Simulation summary

According to vdW-DF3-opt2, SrLaIr2P2 [P-3m1] has a volume of 21 Å³/atom.

At the optB88-vdW level, lead tungstate [Cmcm] shows a volume of 14 Å³/atom. When PbWO4 (I41/a) is measured, the volume is 14.89 Å³/atom (diffraction).

According to rVV10, As4S3O [P1] (ε_biax = +3% in the (001) plane) has a volume of 24 Å³/atom.

At the DFT-r2SCAN level, SrTiO3 [R-3c] shows a volume of 12 Å³/atom. When SrTiO3 (Pm-3m) is measured, the volume is 11.91 Å³/atom (diffraction).

According to SevenNet-0 (machine-learned potential), NaLaVO4 [P4/nmm] (remark: not the ground state) has a volume of 13 Å³/atom.

According to GFN1-xTB (tight binding), Pb3CdTe4 [Pmmm] has a volume of 30 Å³/atom.

At the DFT-PBEsol level, ordered In0.75Ga0.25P0.75Sb0.25 [Pm] shows a volume of 26 Å³/atom.

According to DFT-PBEsol, LiFeTi2O6 [R3] (remark: not the ground state) has a volume of 10 Å³/atom.